Crystal	Space group	Case	Functional	Result	measured
NaBaZrBiO6	F-43m	+1.2% biaxial strain in the (001) plane	PET-MAD-S 1.6+D3(BJ) (machine-learned potential)	V/N 14.6 Å^3/atom	-
B2 ZrRu	-	-	DFT (PBE)	elastic stiffness c44 63.69 GPa; Voigt-Reuss-Hill Poisson ratio ν_VRH 0.309; longitudinal wave velocity of the polycrystalline aggregate 5.617 km/s; speed of sound (shear waves, polycrystal) 2.952 km/s; ΘD (elastic) 379.2 K	-
hexagonal lanthanum oxide	P3̄m1	+1% uniaxial strain along [11-20]	DFT (PBEsol)	calculated E_gap 3.75 eV	unstrained La2O3 (P-3m1): band gap 5.4 eV (single crystal, optical absorption edge)
La₂ScNb	Pmm2	-	vdW-DF-cx	V/N 25.9 Å^3/atom	-
B₆N₅P	R3	-	PET-OMat-S (machine-learned potential)	V/N 6.9 Å^3/atom	-
WNb	Pm-3m	at 4 GPa	DFT (PBE)	a 3.221 Å; ρ_calc 13.75 g/cm3; mean nearest-neighbor separation 2.790 Å; min. Nb–1NN distance 2.790 Å; longest Nb bond length in the first coordination shell 2.790 Å; dilatation ΔV/V -1.654 %	-
TaW₂MoP₄	Pmm2	+1% uniaxial strain along [100]	DFT-LDA	D(E) averaged from about 0.2 eV below to about 0.2 eV above EF 0.404 states/eV per atom	-
Mg₂Br₃F	-	2D slab	PBE0@PBE	calculated smallest direct gap 4.430 eV	-
Li4OI2	I4/mmm	-	DFT (PBEsol)	frequency of the lowest Γ-point optical mode (negative values denote imaginary frequencies) 64.13 1/cm	-
Li₂ClF	P4/mmm	-	DFT (PBE)	frequency of the lowest Γ-point optical mode (negative values denote imaginary frequencies) -257.5 1/cm; ⟨ε∞⟩ 2.536; isotropically averaged refractive index n(λ → ∞) 1.593; birefringence n∥ − n⊥ relative to the optic axis -0.035	-
smithsonite (zinc carbonate)	R3̄c	-	DFT (PBE)	direction-averaged hole mass mh (harmonic mean) 1.757 m_0	-
Ni₁₁Ge₂Te₄	P4mm	at 8 GPa	DFT-LDA	calculated E_gap 0.00 eV	-
W₃MoO₁₂	P4	-2.4% biaxial strain in the (100) plane	DFT (PBEsol)	total energy per atom referenced to zero strain 11.15 meV per atom; mean biaxial stress (tension positive) -5.612 GPa	-
AlB₃N₄	Pmm2	-	PBE+D3(BJ)	V/N 9.9 Å^3/atom	-
GeBiSbS₄	-	2D slab, +1% biaxial strain in its plane	DFT (PBEsol)	mean nearest-neighbor separation 2.692 Å; thickness between the outermost atoms 9.536 Å; min. S–1NN distance 2.657 Å; longest S bond length in the first coordination shell 2.956 Å	-
ScGa2Al3N6	P3m1	-	MACE-MPA-0 (machine-learned potential)	G_VRH 80.13 GPa; Young's modulus E in the Hill approximation 206.8 GPa; elastic stiffness c11 304.5 GPa; elastic stiffness c12 108.7 GPa; elastic stiffness c13 87.69 GPa; elastic stiffness c33 303.0 GPa	-